Simulation summary

r2SCAN gives Al2AsIn2Sb3 in R3m (fixed In2Al2PSb3 cell) an average nearest-neighbour interatomic distance of 2.636 Å and an average distance from the As site to its 4 nearest neighbors of 2.573 Å. r2SCAN gives NaO (disodium peroxide) in P4_2/mnm a calculated band gap of 2.97 eV. PBEsol predicts that Ga2HgS2Se2 in C2 has a directionally averaged hole effective mass (harmonic mean) of 0.275 mₑ, a shear modulus (VRH average) of 21.64 GPa, a Young's modulus E in the Hill approximation of 54.77 GPa, a VRH Poisson's ratio of 0.266 and an aggregate compressional wave velocity V_P of 3.473 km s⁻¹. WC predicts that Ca3O4Pt in I4/mmm (remark: doubtful: it includes the strain energy of another functional's geometry) has a formation energy per atom of -2.27 eV/atom. PBEsol gives AgAuRb2S2 in P-6m2 an elastic stiffness constant C44 of 15.46 GPa, a VRH Poisson's ratio of 0.350, an aggregate compressional wave velocity V_P of 3.167 km s⁻¹, a transverse elastic wave velocity in the polycrystal of 1.522 km s⁻¹ and a Debye temperature (elastic) of 171.7 K. MACE-MPA-0 (machine-learned potential) predicts that C3NbTa4V in P3m1 has a lowest zone-center optical phonon frequency (negative if imaginary) of 47.22 cm^-1. HSE06 gives Cs2AlVTe4 in C2 a maximum spin magnetic moment on a single atom of 2.069 Bohr magnetons and a mixing enthalpy with respect to C2/c CsVTe2 and C2/c CsAlTe2 of -19.73 meV atom⁻¹. SevenNet-l3i5 (machine-learned potential) gives Ba2Sn3O8 in C2/m (+1.5% biaxial strain in the (001) plane, other dimensions held) a lowest zone-center optical phonon frequency (negative if imaginary) of 89.52 cm^-1. BLYP predicts that C6K2RuTi in Fm-3m has a formation energy per atom of 1.20 eV/atom. r2SCAN gives CaPd2Sn in R-3m (uniaxial [1-100] strain of +1.5%) a ⟨ε_⊥⟩ of -0.551 %. LDA predicts that SrRuO3 (monostrontium ruthenate) in I4/mcm (uniaxial [001] strain of +2%) has a D(E) averaged from about 0.2 eV below to about 0.2 eV above E_F of 0.725 states/eV per atom, a spin polarization near the Fermi level of -9.22 % and a maximum spin magnetic moment on a single atom of 0.769 Bohr magnetons. Experimentally, unstrained SrRuO3 (Pnma) has an ordered moment of 1.4 μB (for Ru, neutron powder diffraction). r2SCAN gives Ga5NiSc in P4/mmm a formation energy per atom of -0.47 eV/atom. PET-MAD-S 1.6 (machine-learned potential) predicts that CuIn3Y in I4mm has a lowest zone-center optical phonon frequency (negative if imaginary) of 51.30 cm^-1. HSE06 predicts that CuNi2Y3 in P4/mmm (remark: without LO-TO splitting) has a highest-frequency Γ mode without LO–TO splitting of 181 cm^-1. N12 predicts that Ca6GaInO2 in Fm-3m has a D(E) averaged from about 0.2 eV below to about 0.2 eV above E_F of 0.702 states/eV per atom. vdW-DF3-opt1 predicts that Hf2Mg2Zr in I4/mmm has a mean atomic volume of 21.7 Å³ per atom.